First-principles data

| Formula | Symmetry | Case | Theory | Remark | Formation energy [eV/atom] | measured |
|---|---|---|---|---|---|---|
| anatase-type O₂Zr | - | - | SevenNet-0 (machine-learned potential) | - | -3.36 | O2Zr (monoclinic, P21/c): formation enthalpy = -1094.8 kJ/mol (298 K) |
| Mg2HfAl | P4/mmm | - | MACE-MPA-0 (machine-learned potential) | - | -0.09 | - |
| Co₂FeNi | P4/mmm | - | r2SCAN | - | -0.07 | - |
| Cu₂S₃SiTeZn | Amm2 | Cm-ordered, unlike-pair fraction 42% | PET-OMat-S (machine-learned potential) | - | -0.42 | - |
| D022 Pt₃V | - | - | PBEsol | - | -0.47 | formation enthalpy = -110 kJ/mol (direct synthesis calorimetry at 1473 K) |
| As₃Co₄Eu | P4/mmm | - | r2SCAN | doubtful: it includes the strain energy of another functional's geometry | -0.43 | - |
| Al₆CuPtRu | P4mm | - | MACE-MPA-0 (machine-learned potential) | - | -0.43 | - |
| Bi₂CaLi₄ | R-3m | - | PET-MAD-S 1.6 (machine-learned potential) | - | -0.78 | - |
| ZrSc2Ti3Sn3 | Amm2 | - | optB88-vdW | - | -0.32 | - |
| O₆Pd₂Zr | P-31m | - | MACE-MPA-0+D3(BJ) (machine-learned potential) | - | -1.43 | - |
| BeCd₅S₄Te₂ | P3m1 | - | PBEsol | - | -0.54 | - |
| CoPt₅Si₃ | I-4m2 | - | PET-OMat-S (machine-learned potential) | - | -0.66 | - |
| SnZrSe2Te2 | Cm | - | rev-vdW-DF2 | - | -0.64 | - |
| Ba2Cu2PSbF2 | P4mm | - | r2SCAN | - | -1.92 | - |
| Ge4S2SeTe | R3m | - | r2SCAN | - | -0.11 | - |
| AsPbRh₂ | Pmc2₁ | - | rev-vdW-DF2 | doubtful: it includes the strain energy of another functional's geometry | -0.22 | - |
| CdMnO₃ | I4/mcm | - | WC | not the ground state; doubtful: it includes the strain energy of another functional's geometry | -1.49 | - |
| AlCo₄InZr₄ | C2/m | - | vdW-DF-cx | doubtful: it includes the strain energy of another functional's geometry | -0.41 | - |
| As₂HfSb₂Zr₃ | P-6m2 | - | PBEsol | - | -1.00 | - |
| Mg3SiO | Pm-3m | - | HSE06 | doubtful: it includes the strain energy of another functional's geometry | -1.06 | - |
| AgCu₃Mo₂Ta₂ | P4mm | - | PBEsol | - | 0.22 | - |
| CrFeCo4Al2 | R-3m | - | LAK | doubtful: it includes the strain energy of another functional's geometry | -0.20 | - |
| MoNb₂Pt₂S₁₂W | C2 | - | rev-vdW-DF2 | - | -0.68 | - |
| Ga₃Ge₂NbO₁₄Sr₃ | P321 | - | HSE06 | - | -2.47 | - |
| Be3HgZn3S7 | R3m | - | OFR2 | doubtful: it includes the strain energy of another functional's geometry | -0.84 | - |
| Fe₈MnPdPt₂ | Amm2 | - | r2SCAN+rVV10 | not the ground state; doubtful: it includes the strain energy of another functional's geometry | -0.12 | - |
| HfMg₂N₄Zr | P2/m | - | PBEsol | - | -1.53 | - |
| MnPSe4 | C2/m | - | r2SCAN+rVV10 | - | -0.34 | - |
| Ag₄Au₃In₃Pd₂ | P3m1 | - | PBEsol | - | -0.05 | - |
| Hg₂LaTl | Fm-3m | - | PBEsol | - | -0.49 | - |
| MnS₄Zr₂ | Fd-3m | FM state | SCAN+rVV10 | doubtful: it includes the strain energy of another functional's geometry | -1.62 | - |
| GaLa₂Te | R-3m | - | N12 | - | -0.96 | - |